DFT results

HfZr3V2N6 (space group P-3m1) | MACE-MPA-0 (machine-learned potential) | ΔH_f -1.19 eV atom⁻¹
In₇N₄P₃ (space group R3m, no. 160) | PBEsol | mass per unit volume 5.845 g/cm³ | nearest-neighbor distance averaged over all atoms 2.272 Å | a 3.769 Å | unit-cell parameter c 65.98 Å | average distance from the In site to the atoms in its nearest-neighbour shell 2.310 Å
CoCaKF₆ (space group P1, no. 1) | r2SCAN | magnetization M 0.44 μB per atom
Si₇C (space group P4̄3m, no. 215), +1% axial strain in the [001] direction | PET-OMAD-S (machine-learned potential) | strain energy per atom 0.651 meV atom⁻¹ | axial stress under uniaxial loading (tensile positive) 1.193 GPa
V₂O₃ (space group R3̄m, no. 166), +0.8% equibiaxial strain in (0001) | PBEsol | a 6.072 Å | unit-cell parameter c 8.533 Å | mass per unit volume 2.740 g/cm³ | nearest-neighbor distance averaged over all atoms 1.773 Å | shortest V–neighbor distance in the first coordination shell 1.773 Å | first-shell V bond distance (max.) 1.773 Å [measured: unstrained V2O3 (R-3c): density 4.87 g/cm³ (293 K)]
Bi2Sb2S3Se3 (space group R3m), at 1 GPa | PBE+D3(BJ) (remark: doubtful: the gap is so narrow that the bands may be inverted) | reciprocal of the direction-averaged inverse hole effective mass 0.249 m_0
NbS₂, free-standing 2D crystal | CHGNet 0.3.0 (machine-learned potential) | lowest zone-center optical phonon frequency (negative if imaginary) 66.64 cm-1
Hg2Zn2SeTe3 (space group R3m) | PBE | average volume per atom 31.6 Å^3/atom
glaserite-type Cr₂NaK₃O₈ | PBE | average volume per atom 16.7 Å^3/atom [measured: volume 15.97 Å³/atom (diffraction)]
B₂NP (space group P4̄m2, no. 115) | PET-OMAD-S (machine-learned potential) | lowest zone-center optical phonon frequency (negative if imaginary) 398.7 cm-1
ThCr2Si2-type Fe₂BaAs₂, -1.6% axial strain in the [001] direction | PBEsol | a 3.920 Å | unit-cell parameter c 12.16 Å | mass per unit volume 7.093 g/cm³ | nearest-neighbor distance averaged over all atoms 2.497 Å | shortest Ba–neighbor distance in the first coordination shell 3.338 Å | first-shell Ba bond distance (max.) 4.218 Å [measured: unstrained Fe2BaAs2 (I4/mmm): a = 3.963, c = 13.022 Å (powder XRD)]
SnPbBr₆ (space group R3, no. 146) | PBEsol+D3(BJ) | ΔH_f -1.03 eV atom⁻¹
NaCl-type SrS, +1% axial strain in the [001] direction | PET-MAD-S 1.6 (machine-learned potential) | average volume per atom 27.9 Å^3/atom [measured: unstrained SrS (Fm-3m): volume 27.14 Å³/atom (diffraction)]
ZnSiN₂ (space group R3m, no. 160), -0.8% equibiaxial strain in (0001) | PBEsol | strain along the (0001) plane normal 0.415 %
In₂NP (space group P4̄m2, no. 115) | PBE+D3(BJ) | lowest zone-center optical phonon frequency (negative if imaginary) 83.23 cm-1
Sn₄Ge₃ (space group C2/m, no. 12) | PBE | average volume per atom 25.5 Å^3/atom